According to MACE-MPA-0 (machine-learned potential), Ca4Ga2Al (R-3m) has an E_form of -0.30 eV/atom.
According to r2SCAN, the (10-10) surface of CaZnIn (P-62m) (12.6 Å film) has an E_vac − EF of 3.06 eV.
According to N12-SX, a (11-20) slab of MgCd2Se3 (P-3m1) (7.9 Å film) (remark: doubtful: it includes the strain energy of another functional's geometry) has a surface energy σ of 0.46 J/m2.
At the r²SCAN+SOC level, strontium incorporated on the lanthanum sublattice (3-fold site) in La7Pt2Te2 (Imm2) (1 in 21) shows a N(E) within ~0.4 eV of EF of 0.974 states/eV per atom.
At the LDA level, TiSi2 (P3_212) shows a N(E) within ~0.4 eV of EF of 0.423 states/eV per atom.
At the HSE06+D3 level, a sheet of WMo2SSe5 (Cm) (1 layer) shows a calculated band-gap energy of 2.08 eV.
According to HSE12, a (0001) slab of Ru4Rh3 (P6_3/m) (4.3 Å film) has a calculated band-gap energy of 0.00 eV.
According to r2SCAN, selenium incorporated on the sulfur sublattice (site 2 of 2) in MgZnS2 (Pna2_1) (1 in 16) has a ΔE_sub of 0.39 eV.
According to MACE-MPA-0 (machine-learned potential), SiGeC3 (Cm) has a shear modulus (VRH average) of 109.2 GPa, a Young's modulus (Voigt–Reuss–Hill average) of 271.2 GPa, a maximum zone-centre phonon frequency ω_max of the modelled cell of 842.5 1/cm, an enthalpy of mixing ΔH_mix from the Cm end members Si2C3 and Ge2C3 of -28.03 meV atom⁻¹, a Poisson's ratio (Voigt–Reuss–Hill average) of 0.242 and a speed of sound (longitudinal, polycrystalline) of 8.577 km/s.
According to PBEsol, CaWO4 (I4_1/a) has a volume per atom of 12.8 Å^3/atom. When CaWO4 (I41/a) is measured, the volume is 13.02 Å³/atom (298 K, diffraction).
According to HSE06, scandium incorporated on the yttrium sublattice in beta-Y2Si2O7 (C2/m) (25% Sc) has a calculated width of the largest electronic gap close to EF of 6.678 eV and a calculated occupied-unoccupied gap of 6.678 eV.
According to SCAN+rVV10, a (101) slab of TaAl (I4_1/amd) (10.7 Å film) has a N(E) within ~0.2 eV of EF of 0.611 states/eV per atom.